MnNiCu$_2$ [I4/mmm], (100) surface, slab thickness = 7.0 Å
functional: HSE12s
work function φ: 3.94 eV

wolframite-type MgWO4 [P2/c], Au substituting for Mg, 1 in 4
functional: M08-SO
theoretical largest E$_g$ near the Fermi energy: 1.917 eV
theoretical energy gap between occupied and unoccupied states: 0.000 eV
observed: undoped MgWO4 (wolframite, monoclinic, P2/c): band gap = 4.06 eV

Sr4PbSe5 [I4/m]
functional: PBEsol+D3
remark: doubtful: it includes the strain energy of another functional's geometry
heat of formation: -1.91 eV atom⁻¹

Li4NbFe3O12 [P2]
functional: HISS
remark: not the ground state
theoretical largest E$_g$ near the Fermi energy: 1.416 eV
theoretical energy gap between occupied and unoccupied states: 1.416 eV
largest on-site spin moment: 2.886 μ_B

Mo$_2$Ru$_4$CuAl [R$\bar{3}$m], (11$\bar{2}$0) surface, slab thickness = 10.6 Å
functional: hybrid DFT (HSE06)
electronic density of states near the Fermi level (within about 0.2 eV): 0.379 states/eV per atom

AlIn$_2$Si$_3$C$_3$N$_3$ [P31m]
functional: DFT (r2SCAN)
heat of formation: -0.47 eV atom⁻¹

DyAu₂Al₂ [P4/nmm]
functional: PBEsol+U
theoretical electronic band gap: 0.00 eV

Ti3SiCN [P-3m1], neutral N vacancy, 48-atom cell, from the pure elements
functional: DFT (PBEsol)
E$_f$: 3.64 eV